When bismuth scandate (space group Pna21, No. 33) is calculated with DFT-r2SCAN, the average volume per atom is 13.5 Å3/atom. In the lab, BiScO3 (C2) shows a volume of 13.73 Å³/atom (diffraction).
When Ir3Te8 (space group P2/m, No. 10) is calculated with DFT-r2SCAN, the hyperbolic bandwidth is 0.00 eV, the chroma √(a*² + b*²) is 3, the L* is 73, the a* is 0.00, the b* color value (+ yellow, − blue) is -3 and the smallest eigenvalue of the plasma frequency tensor is 1.83 eV.
We ran r2SCAN+U on Sr2RhVO6 (space group I4/m, No. 87) and found that its magnetic moment is 0.00 μ_B/atom.
We ran DFT-r2SCAN on a NaAu2Tl(010) slab (space group Cmcm, No. 63) and found that its γ_surf is 0.25 J/m^2.
When selenium monosulfide (space group P3221, No. 154) is calculated with r2SCAN+D4, the density ρ is 3.49 g/cc and the ΔE vs. competing phases is 52 meV per atom. Experiment gives SeS (phase not stated) a density of 3.29 g/cm³.
We ran r2SCAN+U on YCrGeO5 (space group Pbam, No. 55) and found that its magnetic moment is 0.00 μ_B/atom.
When SiB4O8 (space group C2) (temperature: 300) is calculated with Boltzmann equation in PET-MAD, on a structure that the potential relaxed and DFT didn't, the MLIP-BTE ⟨κ_lat⟩ at 300 K is 46.60 W/m·K, the MLIP-BTE lattice thermal conductivity κ_L in the best-conducting direction at 300 K is 67.44 W/m·K, the lattice thermal conductivity along the least conductive direction at 300 K (BTE, machine-learned potential) is 36.07 W/m·K, the κ_ph anisotropy ratio (max/min, 300 K, MLFF + BTE) is 1.87, the directionally averaged lattice thermal conductivity κ_L of the isotopically pure crystal at 300 K from the phonon BTE with an ML potential is 47.32 W/m·K and the mean frequency-normalised phonon linewidth at 300 K from MLIP-based Boltzmann transport is 0.50 %.
When a TiSi39C40(20-1) slab (space group Pm, No. 6) is calculated with DFT-r2SCAN (remark: may be polar), the γ_surf is 3.73 J/m^2.
When BaSr3Ti4O12 (space group I4mm, No. 107) is calculated with DFT-HSE06, the lattice thermal conductivity κ_a at 300 K (Boltzmann transport, HSE06 hybrid functional) is 4.79 W/m·K, the b-axis lattice thermal conductivity at 300 K (HSE06, phonon BTE) is 4.79 W/m·K, the lattice thermal conductivity along the c axis at 300 K (BTE, HSE06) is 2.96 W/m·K, the κ-weighted median phonon MFP (HSE06, BTE, 300 K) is 1.9 nm, the mean lattice contribution to the thermal conductivity at 300 K with all elements monoisotopic (Boltzmann equation, HSE06) is 4.18 W/m·K and the relative weight of the four-phonon channel in the scattering of phonons that carry heat, from HSE06-based Boltzmann transport at 300 K is 19.6 %.
When BiPo2Te3 (space group Cmcm, No. 63) is calculated with r2SCAN+rVV10, the magnetic moment is 0.00 μ_B/atom.
When the (001) surface of HfZr2O (space group Pnna) is calculated with DFT-r2SCAN, the workfunction is 3.00 eV.
When La3Cu3BiSb3 (space group R3c, No. 161) (temperature: 900, bands: hse06, carriers: holes, doping: 19) is calculated with AMSET without the carriers' screening of phonons (r2SCAN's bands fitted to HSE06's, with spin-orbit coupling), the AMSET-calculated hole mobility μ_h at 900 K is 37 cm²/(V s), the AMSET hole mobility along the second-best axis at 900 K is 34 cm²/(V s), the Fröhlich scattering fraction for holes in the impurity-free crystal at 900 K is 94 %, the 1/τ_POP (holes, pure crystal, 900 K) is 49.5 per ps, the hole mobility at p = 10¹⁹ cm⁻³ and 900 K (AMSET) is 35 cm²/(V s) and the AMSET electrical conductivity at 900 K for a hole concentration of 10¹⁹ cm⁻³ is 219 S/cm.
When orthorhombic magnesium silicon nitride is calculated with DFT-HSE06, the theoretical E_g (direct) is 5.98 eV. Experimentally, MgSiN2 (Pna21) has a smallest direct gap of 6.35 eV (film, optical transmittance).
When CdSc2O4 (space group Pnma, No. 62) is calculated with DFT-r2SCAN, the enthalpy of formation is -3.06 eV/atom.
We ran r2SCAN+rVV10 on inverse perovskite strontium lithium hydride (space group Pm-3m, No. 221) and found that its theoretical band gap E_g is 2.39 eV.
When ZnSiCO (space group R3m, No. 160) (temperature: 300, grain: 20) is calculated with DFT-r2SCAN, the c-axis phonon thermal conductivity κ_ph at T = 300 K (Boltzmann transport equation, r²SCAN meta-GGA) is 31.89 W/m·K.
We ran r2SCAN+rVV10 on Al3Sb4 (space group R3m, No. 160) and found that its K_0 is 55 GPa.
When Y3CN (space group Imm2, No. 44) is calculated with DFT-r2SCAN, the K_0 is 98 GPa.
When AgHgZn2 (space group Cmcm, No. 63) is calculated with DFT-r2SCAN, the magnetic moment is 0.00 μ_B/atom.
We ran DFT-r2SCAN on π-tin selenide (space group P213, No. 198) (temperature: 300) and found that its maximum directional lattice thermal conductivity at 300 K from the Boltzmann transport equation with r2SCAN is 0.62 W/m·K, its isotope-pure κ_ph at T = 300 K, averaged over directions (BTE, r2SCAN) is 0.62 W/m·K, its four-phonon contribution to the total scattering rate of heat-carrying phonons at 300 K (BTE, r2SCAN) is 6.3 %, its phonon MFP at 50% of cumulative κ_L at 300 K from the Boltzmann transport equation with r2SCAN is 38.7 nm, its lattice contribution to the thermal conductivity along a at 300 K (Boltzmann transport, r2SCAN functional) is 0.62 W/m·K and its lattice thermal conductivity along the b axis at 300 K (BTE, r2SCAN) is 0.62 W/m·K. When SnSe (Pnma) is measured, the thermal conductivity is 0.74 W/(m K) (polycrystal, 95% dense, 300 K, less the electrons' part, laser flash).
When Ba4Rh6O19 (space group I23, No. 197) (wavelength: 633, thickness: 10) is calculated with r2SCAN, from the optical spectrum, the Drude plasma frequency is 0.80 eV.
We ran DFT-r2SCAN on BaSr2PbTe4 (space group Cmmm, No. 65) and found that its average volume per atom is 38.6 Å3/atom.
We ran derived from AMSET without the carriers' screening of phonons (r2SCAN's bands fitted to HSE06's, with spin-orbit coupling), and from the phonons' Boltzmann equation (r2SCAN) on SrPt4As6 (space group R-3, No. 148) (temperature: 300) and found that its figure of merit zT at 600 K and optimal electron doping, with κ_l scaled from its 300 K value is 0.56.
When CaUF6 (space group P31m, No. 157) is calculated with r2SCAN+U, the K_0 is 95 GPa.